tetragonal rutile stannic oxide, -1% biaxial strain in the (001) plane by PBE → cell volume per atom 12.5 Å3/atom; vs experiment: unstrained SnO2 (P42/mnm): volume = 11.92 Å³/atom (diffraction)
W₃MoS₂Se₆ (#156) by PBE+D3(BJ) → density ρ 8.555 g/cm³, average nearest-neighbor distance 2.491 Å, a-axis lattice constant 3.245 Å, c 25.22 Å, Mo-site bond length averaged over the 6 nearest neighbours 2.520 Å
CuMgO₂ (#123) by PBEsol → DOS near EF (about ±0.4 eV) 0.353 states/eV per atom
ZrCo₆Ge₆ (#191), +2% biaxial strain in the (0001) plane by PET-MAD-S 1.6 (machine-learned potential) → E(ε) − E(0) 10.12 meV atom⁻¹, mean in-plane stress (negative in compression) 6.028 GPa
MnV2RuO6 (R3) by r2SCAN → density ρ 5.793 g/cm³, average nearest-neighbor distance 1.961 Å, a-axis lattice constant 5.019 Å, c 13.95 Å, Mn-site bond length averaged over the 6 nearest neighbours 2.051 Å
L12 PtNi₃, at 4 GPa by PBE → a-axis lattice constant 3.632 Å, density ρ 12.87 g/cm³, average nearest-neighbor distance 2.568 Å, d_min(Pt–first shell) 2.568 Å, d_max from Pt to its first coordination shell 2.568 Å, ΔV/V -1.840 %; vs experiment: PtNi3 (L1_2, Pm-3m) at ambient pressure: a = 3.65 Å
GaBAsP (#160), -0.75% uniaxial strain along [1-100] by LDA → cell volume per atom 16.4 Å3/atom
Ag2FBr (Pmmn) by PBE (remark: doubtful: the gap is so narrow that the bands may be crossed or inverted) → calculated lowest direct bandgap 0.233 eV
AlNO₄ (#152), +3% shear strain between [0001] and [1-100] by r2SCAN → average nearest-neighbor distance 1.437 Å, d_min(O–first shell) 1.365 Å, d_max from O to its first coordination shell 1.376 Å
Mg₂CdZn₃O₆ (#156), -1% biaxial strain in the (11-20) plane by PBE → harmonic mean of the directional hole effective masses 1.151 m_0, E(ε) − E(0) 1.962 meV atom⁻¹, mean in-plane stress (negative in compression) -2.858 GPa
MnReS₄ (#10) by PBEsol → a-axis lattice constant 4.835 Å, unit cell dimension b 3.178 Å, c 5.651 Å, density ρ 7.064 g/cm³, average nearest-neighbor distance 2.248 Å, angle β between the conventional lattice vectors a and c 90.45 deg
BiInGa2O6 (R-3), R-3 order with 0% unlike pairs by PBE → ΔEf -1.56 eV atom⁻¹
chalcopyrite lithium indium telluride (#122), +4.5% biaxial strain in the (001) plane, other dimensions held by PBEsol → lowest ω_opt(Γ) (< 0 if imaginary) 37.97 1/cm
Al (aluminum) (#225) by rev-vdW-DF2 → cell volume per atom 16.6 Å3/atom; vs experiment: volume = 16.41 Å³/atom (diffraction)
KAuO₂ (potassium aurate) (#63), +2% uniaxial strain along [001] by mBJ → calculated band-gap energy 2.59 eV
AsSbSeTe₂ (#160) by PBE+D3(BJ) → cell volume per atom 27.5 Å3/atom